Calculated properties

TASK gives tetragonal AlB2N2P [I-4m2, No. 119] (ε_[001] = +3%, uniaxial) a calculated VBM–CBM gap of 1.75 eV.
DD-r2SCANH predicts that AgTlGeF6 [P312] (-1.5% biaxial strain in the (0001) plane) has a calculated VBM–CBM gap of 7.73 eV.
DFT-HSE06 gives tetragonal Ag3LaLuSc [I4/mmm, No. 139] a calculated VBM–CBM gap of 0.00 eV.
HISS predicts that triclinic OsP4Si4 [P1, No. 1] (ε_[010] = +3%, uniaxial) has a calculated VBM–CBM gap of 2.46 eV.
r2SCAN0 gives 4H-GaSe ([1-100] axis strained by +2%, remaining dimensions unchanged) a calculated VBM–CBM gap of 2.51 eV. In the lab, GaSe (P63mc) shows a band gap of 2.3 eV (film, 3 layers, 77 K, scanning tunnelling spectroscopy).
GW (G₀W₀@HSE06) gives Cu2CdIn2Se3S2 [Cm] a calculated VBM–CBM gap of 0.76 eV.
HISS predicts that trigonal CGe5Si2 [P3m1, No. 156] (ε_[11-20] = -0.75%, uniaxial) has a calculated VBM–CBM gap of 0.00 eV.
optPBE-vdW predicts that β-Li3Sb (shear strain of +1.2% between the [110] and [001] directions) has a calculated VBM–CBM gap of 0.80 eV. Experimentally, unstrained Li3Sb (β, Fm-3m) has a band gap of 1.25 eV.
CAM-B3LYP gives K3Lu3Se4S2 [C2/m] a calculated VBM–CBM gap of 5.92 eV.
BLYP predicts that MgCdS2 [P-4m2] (-1.2% biaxial strain in the (001) plane) has a calculated VBM–CBM gap of 1.91 eV.
DD-PBE0 gives monoclinic Pb2Se3Zn [Cc, No. 9] a calculated VBM–CBM gap of 1.36 eV.
rMGGAC predicts that triclinic F2SSeZn2 [P1, No. 1] has a calculated VBM–CBM gap of 2.62 eV.
DD-RSH-CAM gives Sc2GaN3 [I4/mmm] a calculated VBM–CBM gap of 1.77 eV.
HSE12s predicts that orthorhombic PbSbY2Zr2 [Imma, No. 74] has a calculated VBM–CBM gap of 0.00 eV.
PBEsol+DMFT gives orthorhombic AsCo2GeY [Fmm2, No. 42] a calculated VBM–CBM gap of 0.00 eV.
r2SCAN+rVV10 gives TiTaMg2 [P4/mmm] a calculated VBM–CBM gap of 0.00 eV.
r2SCAN+rVV10 predicts that rhombohedral S2Sc2Te [R3m, No. 160] has a calculated VBM–CBM gap of 0.31 eV.
DD-r2SCANH predicts that Mg3CdO4 [Cmmm] (at 15 GPa) has a calculated VBM–CBM gap of 5.83 eV.
r2SCAN+D4 gives tetragonal AgInMg2Se4 [I-42m, No. 121] (at 3 GPa) a calculated VBM–CBM gap of 1.85 eV.
HISS predicts that rhombohedral BiS2Sc3Te4 [R3m, No. 160] has a calculated VBM–CBM gap of 1.53 eV.
DFT-HSE06 predicts that BeCd2Se3 [Cc] has a calculated VBM–CBM gap of 2.26 eV.
TPSSh gives BaMg2Sb2 [P-3m1] a calculated VBM–CBM gap of 1.38 eV.
WC predicts that tetragonal BeS2Zn [P-4m2, No. 115] has a calculated VBM–CBM gap of 2.97 eV.
DFT-HSE06 gives Ag2CdI4 [I-42m] a calculated VBM–CBM gap of 2.97 eV.